DFT results

compound	symmetry	system	method	remark	result	expt.
Ag2ZnSnTe4	I-42m	-	PET-MAD-S 1.6 (machine-learned potential)	-	incompressibility 43 GPa	-
cubic ScAgZn2	F-43m	-	HISS	-	lowest optical phonon frequency at Γ (imaginary shown as negative) 118.4 cm^-1	-
triclinic AuCuInGaTe3Se	P1	-	PET-OMat-S (machine-learned potential)	-	Hill-averaged shear modulus GH 18.72 GPa; modulus of elasticity (Hill average) 49.38 GPa; frequency of the highest optical mode at Γ in the computed cell 202.6 cm^-1; mixing energy relative to AuCuInGaTe4 and AuCuInGaSe4 in the I-4 structure 6.806 meV atom⁻¹; Voigt-Reuss-Hill Poisson ratio ν_VRH 0.319; longitudinal wave velocity of the polycrystalline aggregate 3.333 km/s	-
triclinic CsTlAg2Br3Cl	P1	-	PET-MAD-S 1.6 (machine-learned potential)	-	Debye characteristic temperature from elastic data 100.1 K	-
ZrTiBr8	P2	on the lattice of HfZrBr8	rVV10	without LO-TO splitting	top zone-centre optical mode 321 cm^-1	-
cubic Cs2PbBr6	Fm-3m	-	DFT (r2SCAN)	-	E_form -1.44 eV per atom	-
tetragonal cobalt distannide	I4/mcm	uniaxially strained by -3% along [110]	PBEsol+DMFT	-	long-time d-shell moment in the paramagnet (maximum over sites) 0.165 μ_B; largest instantaneous d-electron local moment 1.380 μ_B; quasiparticle mass enhancement 1/Z 1.337	-
tetragonal CaTlN	P4/nmm	-	r2SCAN+D3(BJ)	doubtful: it includes the strain energy of another functional's geometry	E_form -0.55 eV per atom	-
triclinic Y4Sc2WO12	P1	-	hybrid DFT (HSE06)	-	frequency of the highest optical mode at Γ in the computed cell 834.8 cm^-1; mixing energy relative to Sc6WO12 and Y6WO12 in the R-3 structure 10.81 meV atom⁻¹	-
tetragonal BAl4As5	I-4	-	DFT (r2SCAN)	-	lowest optical phonon frequency at Γ (imaginary shown as negative) 125.6 cm^-1; mean electronic dielectric constant ε∞ 9.019; orientationally averaged refractive index in the long-wavelength limit 3.003; optical anisotropy Δn (ne − no) 0.004	-
NbCo4Al	F-43m	-	LAK	-	density of states within about 0.2 eV of the Fermi energy 1.137 states/eV per atom	-
3R-molybdenum ditelluride	R3m	-	r2SCAN+rVV10	-	calculated minimum direct band gap 1.151 eV	MoTe2 (P63/mmc): smallest direct gap = 1.03 eV (room-temperature photoluminescence)
orthorhombic calcium orthostannate	Pbam	(001)-plane biaxial strain: +3%	rigid-ion Morse (force field)	-	mean atomic volume 13.7 Å³/atom	unstrained Ca2SnO4 (Pbam): volume = 13.02 Å³/atom (diffraction)
α-AlF3	R-3c	-	hybrid DFT (HSE06)	-	calculated band-gap energy 10.52 eV	band gap = 11.0 eV (approximate value)
orthorhombic Rb2K3AgO2Te	Pmm2	(100)-plane biaxial strain: +3%	hybrid DFT (HSE06)	-	calculated band-gap energy 2.47 eV	-
tetragonal ScHfN2	P4/mmm	-	DFT (LDA)	-	density of states within about 0.2 eV of the Fermi energy 0.221 states/eV per atom; avg. Fermi velocity vF 9.027 10⁵ m/s	-
ZrWN	Imma	-	DFT (LDA)	-	mean atomic volume 13.1 Å³/atom	-
CuGa3As2Te2	P-4m2	+1% biaxial strain in the (110) plane	DFT (r2SCAN)	-	relative change in the (110) interplanar spacing -0.966 %	-
tetragonal ScSbSe	P4/nmm	uniaxially strained by +4.5% along [001]	MACE-MPA-0 (machine-learned potential)	-	mean atomic volume 25.0 Å³/atom	-
orthorhombic La4Cu3Ge	Pmm2	(001)-plane biaxial strain: +1.6%	PET-MAD-S 1.6 (machine-learned potential)	without LO-TO splitting	top zone-centre optical mode 168 cm^-1	-
B20 manganese monosilicide	-	-	hybrid DFT (HSE06)	-	net spin moment 1.30 Bohr magnetons per atom	saturation moment per atom = 0.2 μB (B20, spontaneous moment per Mn; helimagnetic in zero field)
orthorhombic Ti2WAu	Ama2	-	PBEsol+DMFT	-	long-time d-shell moment in the paramagnet (maximum over sites) 0.135 μ_B; largest instantaneous d-electron local moment 1.635 μ_B; quasiparticle mass enhancement 1/Z 1.112	-
Ti3S3Se2Te	R3	+2.4% uniaxial strain along [0001]	r2SCAN+D3(BJ)	-	a-axis lattice constant 6.056 Å; unit-cell parameter c 18.66 Å; crystal density 4.414 g/cc; mean NN distance 2.476 Å; d_min(Ti–first shell) 2.395 Å; maximum distance from Ti to its first-shell neighbors 2.775 Å	-
monoclinic ZrNbTi2Si4	Pm	-	DFT-PBEsol	-	lowest optical phonon frequency at Γ (imaginary shown as negative) 149.7 cm^-1; electron-phonon coupling constant λ 0.335; electronic mean free path at room temperature 6.176 nm	-
In2Sc5TiAg4	I4/mmm	-	PBEsol+DMFT	-	long-time d-shell moment in the paramagnet (maximum over sites) 1.476 μ_B; largest instantaneous d-electron local moment 2.069 μ_B	-
tetragonal LaW2Al4	I4/mmm	-	hybrid DFT (HSE06)	-	lowest optical phonon frequency at Γ (imaginary shown as negative) 97.23 cm^-1	-
tetragonal lead diselenide	I4/mcm	uniaxially strained by -1.5% along [100]	optB88-vdW	-	mean atomic volume 28.7 Å³/atom	-
tetragonal TaGe	I41md	cell parameters taken from TaP	hybrid DFT (HSE06)	-	lowest optical phonon frequency at Γ (imaginary shown as negative) 104.0 cm^-1	-
cubic ScIrCoIn	F-43m	-	hybrid DFT (HSE06)	-	Voigt-Reuss-Hill Poisson ratio ν_VRH 0.266; longitudinal wave velocity of the polycrystalline aggregate 5.207 km/s; transverse elastic wave velocity in the polycrystal 2.939 km/s; Debye characteristic temperature from elastic data 389.1 K	-
Zr2AlC MAX phase	P63/mmc	-	DFT (r2SCAN)	-	crystal density 5.286 g/cc; mean NN distance 2.486 Å; a-axis lattice constant 3.319 Å; unit-cell parameter c 14.59 Å; Zr-site bond length averaged over the 3 nearest neighbours 2.296 Å	density = 5.3 g/cm³ (theoretical density from lattice parameters), a = 3.324, c = 14.571 Å (polycrystal, XRD)
hexagonal Y3Sc3PtSi2	P-62m	-	hybrid DFT (HSE06)	-	calculated band-gap energy 0.00 eV	-
hexagonal MoPdGe	P-62m	cell parameters taken from TiPdGe	HISS	-	density of states within about 0.2 eV of the Fermi energy 0.571 states/eV per atom	-